DFT results

Measurements on unstrained RbZn4As3 (P4/mmm) find a volume of 22.52 Å³/atom (200 K, diffraction). rev-vdW-DF2 predicts that RbZn<sub>4</sub>As<sub>3</sub> (space group P4/mmm) (-1.6% uniaxial strain along [110]) has a V/N of 23 Å³ per atom.
EAM (force field) predicts that Fe<sub>2</sub>Co<sub>3</sub>Pt<sub>3</sub> (space group P4mm) has a V/N of 12 Å³ per atom.
Experiment gives CuGaS2 (I-42d) a volume of 18.75 Å³/atom (diffraction). GGA-PBE predicts that copper gallium disulfide (space group P4/mmm) has a V/N of 16 Å³ per atom.
Measurements on Mo (Im-3m) find a volume of 15.57 Å³/atom (diffraction). GGA-PBE predicts that molybdenum has a V/N of 16 Å³ per atom.